Calculated properties

Q: What does DFT (LDA) give for PtAgCuAl in Pmmm?
A: The near-Fermi-level density of states (DOS, window half-width ≈ 0.2 eV) is 0.370 states/eV per atom and the Fermi velocity averaged over the Fermi surface is 7.193 10⁵ m/s.

Q: What does DFT (PBEsol) give for ErNbO₄ (erbium niobate) in I4̄m2 (-2% biaxial strain in the (001) plane)?
A: The strain perpendicular to the (001) plane is 2.794 %.

Task: estimate the HSEsol result for alpha-quartz germania in P3₂21.
Answer: calculated minimum direct band gap 5.098 eV
As measured, it has a band gap of 6.6 eV (hexagonal, quartz type).

Task: estimate the DFT (PBE) result for ordered HfTa₀.₅Nb₀.₅C₂ in C2/m.
Answer: near-Fermi-level density of states (DOS, window half-width ≈ 0.4 eV) 0.294 states/eV per atom

Q: What does DFT (PBE) give for orthorhombic tungsten phosphide (at 6 GPa)?
A: The near-Fermi-level density of states (DOS, window half-width ≈ 0.2 eV) is 0.402 states/eV per atom.

Q: What does DFT (PBEsol) give for LiScZr2O6 in C2/m?
A: The mean distance d_avg of the 5 nearest atoms from the Sc site is 2.122 Å.

Task: estimate the r2SCAN+D3(BJ) result for BPO4 in P21 (at 15 GPa) (remark: doubtful: it includes the strain energy of another functional's geometry).
Answer: enthalpy difference with respect to the P3121 structure 80.88 meV per atom

Task: estimate the EAM (force field) result for Fe₄Co₃Pd in Im3̄m (-1.5% uniaxial strain along [111]).
Answer: cell volume per atom 12 Å3/atom

Q: What does MACE-MPA-0 (machine-learned potential) give for TaMnB₂ in Amm2 (+0.75% biaxial strain in the (010) plane) (remark: doubtful: it relaxed to a cell whose proportions differ from the given one's by over 8%)?
A: The energy difference ΔE with respect to the unstrained lattice is 1.517 meV per atom and the ⟨σ∥⟩ (tension positive) is 3.293 GPa.

Q: What does RPBE give for Ta₃NiSi₄ in Pm (-4.5% biaxial strain in the (001) plane) (remark: doubtful: the average over energy may be far from the value at the Fermi level itself, and can even change the other way)?
A: The near-Fermi-level density of states (DOS, window half-width ≈ 0.2 eV) is 0.387 states/eV per atom.

Task: estimate the DFT (PBE) result for RbYS₂ in R3̄m (+2% biaxial strain in the (11-20) plane, other dimensions held).
Answer: lowest zone-centre optic mode frequency (negative when imaginary) 63.15 cm-1

Q: What does GFN1-xTB (tight binding) give for ordered Ga₀.₇₅Al₀.₂₅As in P3m1 (+1.5% uniaxial strain along [0001], other dimensions held) (remark: without LO-TO splitting)?
A: The highest-frequency Γ mode without LO–TO splitting is 317 cm-1.

Q: What does DFT (PBEsol) give for V₂GeO₄F₂ in Pnma (+2% biaxial strain in the (100) plane, other dimensions held)?
A: The net spin moment is 0.4 μB per atom.

Q: What does DFT (PBEsol) give for ordered Mg₀.₇₅Zn₀.₂₅O in P4/mmm (at 5 GPa)?
A: The static relative permittivity is 11.

Q: What does PET-OMat-S (machine-learned potential) give for ilmenite nickel(II) titanate in R3̄ (+2.4% uniaxial strain along [1-100])?
A: The energy difference ΔE with respect to the unstrained lattice is 4.006 meV per atom and the uniaxial stress σ (positive in tension) is 5.241 GPa.

Task: estimate the MS2 result for Al₃P₂As in P3m1 (+0.75% uniaxial strain along [0001]).
Answer: energy difference ΔE with respect to the unstrained lattice 0.591 meV per atom and uniaxial stress σ (positive in tension) 1.161 GPa

Q: What does DFT (PBE) give for CuMnSb in I4̄m2 (+2% biaxial strain in the (001) plane)?
A: The unit-cell edge length a is 4.407 Å, the c lattice constant is 5.924 Å, the density is 6.934 g/cc, the mean nearest-neighbor separation is 2.655 Å, the shortest Sb–neighbor distance in the first coordination shell is 2.655 Å and the maximum distance from Sb to its first-shell neighbors is 2.655 Å.

Task: estimate the DFT (PBE) result for LuIn3 in Pm-3m (remark: doubtful).
Answer: Fermi velocity averaged over the Fermi surface 7.764 10⁵ m/s

Task: estimate the vdW-DF-cx result for 39R-silicon carbide.
Answer: calculated band gap 1.8 eV
Experiment gives SiC (6H, P63mc) a band gap of 3.05 eV (approximate).

Task: estimate the HSE06@PBE result for h-boron nitride in P6₃/mmc.
Answer: calculated band gap 4.8 eV
In the lab, it shows a band gap of 6.0 eV (hexagonal, direct).

Q: What does rev-vdW-DF2 give for Ge2BiSbS5 in R3m?
A: The cell volume per atom is 23 Å3/atom.

Task: estimate the DFT (r2SCAN) result for RuCuGa2 in P4/mmm (at 6 GPa).
Answer: calculated band gap 0.0 eV

Task: estimate the PET-MAD-S 1.6 (machine-learned potential) result for Si₄C₃Ge in Amm2.
Answer: formation energy from the elements 0.2 eV/atom

Q: What does DFT (PBEsol) give for PrB₆ (praseodymium hexaboride) in Pm3̄m?
A: The unit-cell edge length a is 4.101 Å, the density is 4.954 g/cc and the mean nearest-neighbor separation is 1.830 Å.
When it is measured, a = 4.121 Å (CaB6 type) and the density is 4.84 g/cm³ (cubic, theoretical density).

Task: estimate the MEAM (force field) result for NiAl (nickel monoaluminide) in R3̄m (started as CuPt type).
Answer: stiffness matrix element C44 119.3 GPa, Poisson's ratio (Voigt–Reuss–Hill average) 0.303, longitudinal wave velocity of the polycrystalline aggregate 6.302 km s⁻¹, isotropic aggregate VS 3.353 km s⁻¹ and θD^el 476.2 K
When NiAl (Pm-3m) is measured, the Poisson's ratio is 0.318 (ultrasonic pulse-echo).

Task: estimate the MACE-MPA-0 (machine-learned potential) result for FePd in Pm-3m (remark: not the ground state).
Answer: cell volume per atom 14 Å3/atom

Task: estimate the PET-OMAD-S+D3(BJ) (machine-learned potential) result for CuAlBr₄ (copper(I) tetrabromoaluminate) in Cmmm.
Answer: formation energy from the elements -0.9 eV/atom

Q: What does DFT (LDA) give for ζ-niobium(V) oxide?
A: The calculated band gap is 2.5 eV.
Experiment gives Nb2O5 (phase not stated) a band gap of 3.48 eV.

Task: estimate the HSE06@PBE result for ordered In₀.₂₅Al₀.₇₅P₀.₅As₀.₅ in Pmm2 (+0.8% uniaxial strain along [100]).
Answer: calculated band gap 1.9 eV

Task: estimate the MACE-MPA-0 (machine-learned potential) result for AlRhCo₂ in R3̄m.
Answer: bulk modulus B 177 GPa

Q: What does rev-vdW-DF2 give for AuScAsCl in P3m1 (on the lattice of AuInAsCl)?
A: The mean nearest-neighbor separation is 2.601 Å and the mean distance d_avg of the 4 nearest atoms from the Sc site is 2.715 Å.

Task: estimate the DFT (PBEsol) result for CuNi in P6̄m2.
Answer: cell volume per atom 11 Å3/atom